We ran DFT-r2SCAN on the Ti-Al compound Ti₃Al₅ in I4/mmm and found that its 400–700 nm absorption cross section per volume of a sphere in water in the small-particle limit is 14 μm²/μm³ and its 700–1350 nm absorption cross section per volume of a sphere in water in the small-particle limit is 4.1 μm²/μm³.
We ran r2SCAN+rVV10 on FePS₃ (iron thiophosphate) in C2/m and found that its shear modulus μ is 21.7 GPa, its Young modulus is 54.4 GPa, its transverse contraction ratio is 0.25, its volumetric mass density is 3.15 g/cc, its B is 29.0 GPa and its Ranganathan–Ostoja-Starzewski anisotropy index is 4.6. Measurements on it find a density of 3.1 g/cm³ (X-ray density, X-ray diffraction) and a bulk modulus of 61.1 GPa (low-pressure layered honeycomb phase, monoclinic, synchrotron powder XRD).
We ran DFT-r2SCAN on V3Al in P4/mmm and found that its elastic constant C11 is 244 GPa, its elastic constant C12 is 98.3 GPa, its elastic constant C13 is 88.4 GPa, its elastic constant C33 is 215 GPa, its elastic constant C44 is 101 GPa and its elastic constant C66 is 102 GPa.
When KReH₂Cl₈ in P-1 is calculated with r2SCAN+rVV10, the magnitude of the Re quadrupole coupling constant is 822 MHz, the Re NQR frequency ν_NQR (highest line) is 245 MHz, the electric field gradient Vzz at H is 2.09 ×10²¹ V/m², the EFG asymmetry parameter η at the H site is 0.01, the magnitude of the H quadrupole coupling constant is 0.144 MHz and the H NQR frequency ν_NQR (highest line) is 0.109 MHz.